Computed values

Crystal & Symmetry & Case & Method & Remark & Result & observed \\
\hline
NaLiZnTe$_{2}$ (11$\bar{2}$0) surface & P3m1 & slab thickness = 6.6 Å & r²SCAN+SOC & - & E$_{vac}$ − E$_{VBM}$ 5.1 eV & - \\
PtPd$_{3}$Al$_{3}$Ge & R3 & In$_{\mathrm{Pd}}$ center, on 1 of 12 sublattice sites & mBEEF & - & DOS near E$_{F}$ (about ±0.4 eV) 0.302 states/eV per atom & - \\
Nb$_{2}$Pt$_{9}$Al & P4/mmm & neutral V$_{\mathrm{Pt}}$ center (site 3 of 4), supercell of 24 atoms & PBEsol & doubtful: the average over energy may be far from the value at the Fermi level itself, and can even change the other way & DOS near E$_{F}$ (about ±0.4 eV) 0.678 states/eV per atom & - \\
kesterite Cu2ZnGeS4 & I-4 & In substituting for Zn, 1 in 4 & EV93 & - & computed largest energy gap near the Fermi level 0.671 eV; computed HOMO-LUMO energy gap ΔE$_{HL}$ 0.000 eV & undoped Cu2ZnGeS4 (kesterite, I-4): optical gap 1.85 eV (powder, 298 K, direct-transition Tauc plot, synthesized with 5% sulfur excess, diffuse reflectance) \\
B2 TiRu & Pm-3m & - & PBEsol & - & E$_{form}$ -0.7 eV atom⁻¹ & formation enthalpy -154 kJ/mol, or -0.7981 eV/atom (calorimetry) \\
Pt$_{3}$B$_{2}$ & R$\bar{3}$c & - & PBEsol & - & B$_{0}$ 267 GPa & - \\
ilmenite NiTiO3 & R-3 & W substituting for Ti, 1 in 8 & AM05 & not the ground state & net spin magnetic moment per cell 14 Bohr magnetons; maximum site-projected spin moment 1.467 Bohr magnetons & - \\
scheelite-type SrCrO$_{4}$ (001) surface & - & slab thickness = 12.3 Å & r²SCAN+rVV10 & - & E$_{vac}$ − E$_{VBM}$ 7.3 eV & - \\